First-principles data

Au₆PdCd in #139, at 6 GPa / DFT-PBEsol / volume: 16.3 Å3/atom
MgCd2Se3 in Cmc21, +2% biaxial strain in the (001) plane / WC / volume: 28.0 Å3/atom
ScTaMo4 in F-43m / optB88-vdW / volume: 17.5 Å3/atom
Ti₅NbC₆ in #164 / SG4 / volume: 10.1 Å3/atom
Al₂InBN₄ in #111, at 7.5 GPa / SCAN / volume: 9.9 Å3/atom
Na₂Mg₂SbBi in #99 / DFT-HSE06 / volume: 28.1 Å3/atom
Co₃ZrB in #221 / HISS / volume: 10.9 Å3/atom
Hg₄MgSeTe₄ in #44, at 2 GPa / PET-OMAD-S (machine-learned potential) / volume: 31.5 Å3/atom
Co₂WVZr₂Si₄ in #21 / DFT-r2SCAN / volume: 15.0 Å3/atom
Ba2PdAuP2 in P-6m2, at 4 GPa / MACE-MPA-0 (machine-learned potential) / volume: 23.9 Å3/atom
SnMg₂Te₃ in #164 / PET-OMat-S (machine-learned potential) / volume: 28.8 Å3/atom
MgRa₂SeO₆ in #225 / PET-MAD-S 1.6 (machine-learned potential) / volume: 13.1 Å3/atom
RuCuSrGe₂ in #119 / DFT-HSE06 / volume: 18.9 Å3/atom
MoSi₄C₅ in #156 / r²SCAN+SOC / volume: 10.9 Å3/atom
B5AlN4As2 in P3m1 / PET-OMat-S (machine-learned potential) / volume: 9.3 Å3/atom
Cu₃AgRu₂ in #38, at 3 GPa / BEEF-vdW / volume: 13.8 Å3/atom
InAlN2 in P3m1, -0.75% uniaxial strain along [0001] / DFT-PBEsol / volume: 12.8 Å3/atom
AgSF₆ in #225 / PET-MAD-S 1.6 (machine-learned potential) / volume: 16.9 Å3/atom
antiperovskite AlLa₃C / DFT-PBEsol / volume: 27.1 Å3/atom
BaBO₃ in #1, at 4.5 GPa / DFT-PBEsol / volume: 13.7 Å3/atom
CrYF₆ in #148 / PBE0 / volume: 16.9 Å3/atom
CoW₂ in #140 / DFT-r2SCAN / volume: 13.9 Å3/atom
Al₃In₂P₂Sb₃ in #160 / r²SCAN+SOC / volume: 27.8 Å3/atom
Sn₂CdPb₃Te₆ in #38 / HISS / volume: 32.6 Å3/atom
MoWTaNb in #35 / PET-OMat-S (machine-learned potential) / volume: 17.0 Å3/atom
Al₄PAs₃ in #6 / DFT (LDA) / volume: 21.8 Å3/atom
Ga₄Ni₂Y in #139 / HISS / volume: 15.1 Å3/atom
AuLi₄NI₂ in #71 / PBEsol+U / volume: 20.6 Å3/atom
dhcp gold / TM / volume: 17.1 Å3/atom [expt.: Au (Fm-3m): volume 16.96 Å³/atom (diffraction)]
CrMo₂W in #216 / BEEF-vdW / volume: 14.9 Å3/atom
InCa₂KCl₆ in #146 / DFT-r2SCAN / volume: 29.8 Å3/atom
InAl3P3Sb in P3m1 / DFT-PBEsol / volume: 23.7 Å3/atom